First-principles data

Crystal, Space group, Case, Method, Remark, Result, experimental value
hexagonal YbRbSe₂, "P6₃/mmc, #194", -, DFT-PBEsol, -, CBM effective mass 0.48 m_e, -
tetragonal CuMnAl₄, "P4/mmm, #123", -, DFT-PBEsol, -, E_form -0.19 eV atom⁻¹, -
C6H10Cl4N4Pt, P-1, at 1 GPa, r²SCAN+rVV10, -, CBM effective mass 2.61 m_e, -
orthorhombic AgNi, "Pmma, #51", opposite spins on successive (010) layers, DFT (LDA), -, DOS within ~0.4 eV of E_F 1.765 states/eV per atom; largest atomic spin magnetic moment 0.000 Bohr magnetons, -
orthorhombic Al₃InSbAs₃, "Pmm2, #25", -, MACE-MPA-0 (machine-learned potential), -, Voigt–Reuss–Hill shear modulus 27.23 GPa; Young's modulus (Voigt–Reuss–Hill average) 71.29 GPa; isotropic Poisson ratio (VRH) 0.309; H_V (empirical estimate) 4.112 GPa; v_L (polycrystal) 4.801 km/s; polycrystalline transverse sound velocity 2.524 km/s, -
trigonal BiCr₂Te₆, "P3̄1m, #162", non-spin-polarized, DFT (r2SCAN), -, DOS within ~0.4 eV of E_F 1.115 states/eV per atom, -
monoclinic SnCu₂SiP₄, "C2, #5", -, DFT (r2SCAN), -, unit-cell parameter a 7.599 Å; unit cell dimension b 10.68 Å; c 5.369 Å; crystal density 4.282 g/cm³; average nearest-neighbour interatomic distance 2.292 Å, -
cubic InCuIrZr, "F4̄3m, #216", -, optPBE-vdW, without LO-TO splitting, highest Γ-point phonon frequency 176 cm⁻¹, -
trigonal CdHg₂SeTe₂, "P3m1, #156", -, hybrid DFT (HSE06), -, calculated minimum direct band gap 0.199 eV, -
ReCo2Si, Fm-3m, -, WC, doubtful: it includes the strain energy of another functional's geometry, E_form 0.03 eV atom⁻¹, -
orthorhombic C₂H₁₀N₂O₅, "P2₁2₁2, #18", pressure: 4 GPa, TASK, doubtful, harmonic average of the effective mass of holes over crystal directions 3.427 m_e, -
rhombohedral Bi₂TeI, "R3̄m, #166", -0.8% (0001) biaxial strain, r²SCAN+D3(BJ), -, unit-cell parameter a 4.346 Å; c 55.83 Å; crystal density 7.336 g/cm³; average nearest-neighbour interatomic distance 3.092 Å; minimum first-shell distance around I 3.271 Å; distance from I to its farthest first-shell neighbor 3.271 Å, unstrained Bi2TeI (R-3m): a = 4.38 Å (XRD)
K4Au2PBi, Amm2, -2% uniaxial strain along [100], DD-r²SCANH, -, calculated minimum direct band gap 1.886 eV, -
orthorhombic Rh₅Ta, "Cmmm, #65", +1% (010) biaxial strain, DFT (r2SCAN), -, DOS within ~0.2 eV of E_F 0.746 states/eV per atom; strain energy E_s 3.759 meV/atom; ⟨σ_∥⟩ (tension positive) 4.127 GPa, -
FrAgSnCl2F4, C2, +1.6% biaxial strain in the (001) plane, r²SCAN+rVV10, -, CBM effective mass 0.58 m_e, -
trigonal Pu₂O₃, "P3̄m1, #164", [112̄0] axis strained uniaxially by +3.6%, SOGGA11, doubtful, DOS within ~0.2 eV of E_F 1.800 states/eV per atom; spin polarization near the Fermi level 100 %, -
hexagonal PdCo₇, "P6̄m2, #187", -, MACE-MPA-0 (machine-learned potential), -, volume per atom 11.5 Å3/atom, -
SnC2O4, C2/c, -, vdW-DF-cx, doubtful, harmonic average of the effective mass of holes over crystal directions 1.401 m_e, -
hexagonal Cu₃Ru₂Y, "P6/mmm, #191", -, DFT-PBEsol, -, calculated band gap 0.00 eV, -
WRh2Al, P4/mmm, +1% biaxial strain in the (100) plane, DFT (r2SCAN), -, c 7.045 Å; crystal density 12.28 g/cm³; average nearest-neighbour interatomic distance 2.623 Å; minimum first-shell distance around W 2.754 Å; distance from W to its farthest first-shell neighbor 2.850 Å; ε_⊥ (normal to the (100) plane) -0.573 %, -
Co2FeSi, Fm-3m, +3.6% shear strain between [001] and [110], optPBE-vdW, -, average electron speed at the Fermi level 2.077 10⁵ m/s; spin polarization near the Fermi level -69.04 %; largest atomic spin magnetic moment 2.728 Bohr magnetons; strain energy E_s 5.590 meV/atom; shear component of the stress tensor 4.374 GPa, "unstrained Co2FeSi (L2_1 full Heusler, Fm-3m): ordered moment = 2.6 μB (for Fe, 300 K, XMCD at L2)"
tetragonal Cd₅FeY, "P4/mmm, #123", -1.6% (110) biaxial strain, DFT-PBEsol, not the ground state, volume per atom 21.1 Å3/atom, -
orthorhombic VW₂HfO₈, "C222, #21", lattice fixed to that of HfTi₂VO₈, DFT (r2SCAN), -, net magnetization 0.11 μB per atom, -
cubic SnCu₆O₈, "Fm3̄m, #225", pressure: 1.5 GPa, DFT (r2SCAN), -, DOS within ~0.4 eV of E_F 0.429 states/eV per atom, -
NaCl-type NpS, -, -, LDA (VWN), -, net magnetization 1.86 μB per atom, -
NbW2S8, P-3m1, -, vdW-DF2, doubtful: it relaxed to a cell whose proportions differ from the given one's by over 8%, volume per atom 27.5 Å3/atom, -
elpasolite GaKCs₂F₆, -, "+3% uniaxial deformation along [001], cell otherwise fixed", DFT-PBEsol, doubtful, harmonic average of the effective mass of holes over crystal directions 9.284 m_e, -
monoclinic AuLaS₂, "Pc, #7", -, hybrid DFT (HSE06), doubtful, E_form -1.53 eV atom⁻¹, -
tetragonal Ga₃Fe, "P4₂/mnm, #136", -, DFT (r2SCAN), -, CBM effective mass 0.95 m_e, -
cubic CoTiSi, "F4̄3m, #216", -, DFT (LDA), -, E_form -0.68 eV atom⁻¹, -
rhombohedral Mg₂Cd₃Te₅, "R3m, #160", +1.6% (0001) biaxial strain, DFT (LDA), -, harmonic average of the effective mass of holes over crystal directions 0.262 m_e, -
Hf3TaSiGe, Aem2, -, hybrid DFT (HSE06), doubtful: it includes the strain energy of another functional's geometry, E_form -0.72 eV atom⁻¹, -